First-principles data

Compound & Space group & System & experimental value & Functional & Average volume per atom [A^3/atom] \\
\hline
SnHgCu2Se3Te & Cm, no. 8 & -1% biaxial strain in the (010) plane & - & PET-OMAD-S (machine-learned potential) & 25.1 \\
GaInAg2SeTe3 & P1, no. 1 & at 2 GPa & - & MACE-MPA-0 (machine-learned potential) & 30.4 \\
wurtzite cadmium monoxide & P6_3mc, no. 186 & -1% uniaxial strain along [1-100] & unstrained CdO (Fm-3m): volume 12.94 Å³/atom (diffraction) & MACE-MPA-0 (machine-learned potential) & 17.0 \\
cadmium germanium nitride (CdGeN2) & I-42d, no. 122 & - & - & PBEsol+D3(BJ) & 12.8 \\
AlNaAsH & P6_3mc, no. 186 & at 3 GPa & - & PET-MAD-S 1.6 (machine-learned potential) & 17.3 \\
CdSr2O3 & Imm2, no. 44 & - & - & HSE & 15.8 \\
Ca2BaSeO6 & R-3, no. 148 & -1% biaxial strain in the (0001) plane & - & PBE0 & 13.9 \\
orthorhombic IrV & - & - & volume 13.67 Å³/atom (diffraction) & SG4 & 13.4 \\